* C$_{3}$Si$_{3}$N$_{8}$ [Pm], neutral Si on the C site (Si$_{C}$) (site 1 of 3), 42-atom host supercell: DFT-PBEsol calculated largest E$_{g}$ near the Fermi energy 2.284 eV, calculated highest occupied to lowest unoccupied eigenvalue gap 2.284 eV
* Ta$_{4}$InTe$_{4}$Se$_{4}$ [F$\bar{4}$3m], (001) surface, d$_{slab}$ = 11.0 Å: DFT-r2SCAN mean nearest-neighbour distance 2.609 angstrom, vertical distance between the film's topmost and bottommost nuclei 9.011 angstrom, minimum interatomic distance 2.457 angstrom
* epsilon-gallium(II) selenide, neutral interstitial H atom (H$_{i}$), 32-atom supercell, Se-rich conditions: PBE+D3 (remark: doubtful: it includes the strain energy of another functional's geometry) E$_{form}$ 1.3 eV
* IrPtSi$_{2}$ [P2$_{1}$/m], (010) surface, d$_{slab}$ = 3.6 Å: PW91 electron work function 4.8 eV
* Ca$_{2}$Au$_{2}$Pb [P4/mbm], (100) surface, d$_{slab}$ = 7.8 Å: PBE+D3(BJ) (remark: doubtful: it includes the strain energy of another functional's geometry) surface energy γ 1.1 J m⁻²
* ordered SrHf$_{0.5}$Zr$_{0.5}$S$_{3}$ [I4/m]: DFT (LDA) theoretical density 4.736 g/cm^3, mean nearest-neighbour distance 2.578 angstrom, cell length a 6.680 angstrom, lattice constant c 10.02 angstrom, mean bond length at the S site for 2-fold coordination 2.487 angstrom
* potassium iodide (KI), film, in (001) orientation,, approx. thickness 10 Å, Na instead of the outermost K: r2SCAN+D4 VBM depth below vacuum 6.4 eV
* TaC [P63mc], neutral C vacancy (site 3 of 3), 36-atom cell, Ta-rich: DFT-PBE E$_{form}$ 1.3 eV
* rock-salt scandium mononitride, (001) surface, d$_{slab}$ = 18.1 Å: PBE+D2 electron work function 3.6 eV
* 2H-WSSe [P6$_{3}$mc]: PBE0@PBE calculated minimum direct band gap 2.870 eV; vs measured: WSSe (alloy, P63/mmc): optical gap 1.77 eV (1 layer, micro-photoluminescence peak)
* FeW$_{3}$ [Fm$\bar{3}$m]: MACE-MPA-0 (machine-learned potential) bulk modulus B$_{0}$ 275 GPa
* ordered Sn$_{0.25}$Si$_{0.5}$Ge$_{0.25}$O$_{2}$ [Pmmm]: DFT-PBE directional harmonic mean hole mass ⟨1/m$_{h}$*⟩⁻¹ 1.563 m_e